Computed values

## cinnabar (HgS) (space group P3121)
r²SCAN+rVV10 results
atomic volume: 23.8 Å3/atom
measured: volume = 23.55 Å³/atom (diffraction)

## Ti4AlC3 (space group P63/mmc)
PBEsol+DMFT at 600 K with a fixed double counting results
magnetic-ion character at the poorer band edge in DMFT, set to 0 if gapless or if a wide band determines the gap: 0.00 %

## Li₃Mn(CO₃)₂(O₂) (space group P-1)
r²SCAN+U results
total magnetic moment per atom: 0.00 μ_B/atom

## ScSbN (space group Pmma)
r²SCAN+rVV10 results
atomic volume: 18.0 Å3/atom

## IrTeF₇ (space group P-1)
r²SCAN+rVV10 results
total magnetic moment per atom: 0.00 μ_B/atom

## trigermanium tetranitride (space group Pbcn)
r2SCAN results
calculated smallest direct band-gap energy E_g,dir: 3.18 eV

## BaSn₂ (space group R-3m)
r2SCAN results
atomic volume: 38.1 Å3/atom
measured: BaSn2 (P-3m1): volume = 34.65 Å³/atom (293 K, diffraction)

## MnHf₃N₃ (space group P4/nmm)
r2SCAN results
formation energy per atom: -1.59 eV/atom

## LaAu₃C₃ (space group P-1)
r2SCAN results
total magnetic moment per atom: 0.00 μ_B/atom

## Sc(AsF6)F2 (space group P21/c)
r²SCAN+rVV10 results
mass density: 3.08 g/cc
energy relative to competing phases: 22 meV atom⁻¹
cohesive energy: 4.48 eV/atom

## Nb₄C₃N (space group R-3m)
r2SCAN results
bulk modulus K: 313 GPa

## Sc₂CS (space group R-3m)
r2SCAN results
atomic volume: 15.2 Å3/atom

## Cr3Fe3BP2 (space group P-62m), double counting: fixed, bands: r2scan, kelvin: 600
r²SCAN+DMFT at 600 K with a fixed double counting, paramagnetic results
DMFT-calculated electronic gap of the paramagnet: 0.0 eV
DMFT local moment m_loc on long timescales: 1.33 μ_B
instantaneous local moment (DFT+DMFT): 2.34 μ_B

## CsCoFeO₄ (space group Cm)
HSE06 results
total magnetic moment per atom: 0.00 μ_B/atom

## AuTaSe (space group P4/nmm)
r²SCAN+rVV10 results
formation energy per atom: -0.36 eV/atom

## LiHg₂Ni₄AlO₈ (space group P2/m)
r²SCAN+U results
bulk modulus K: 154 GPa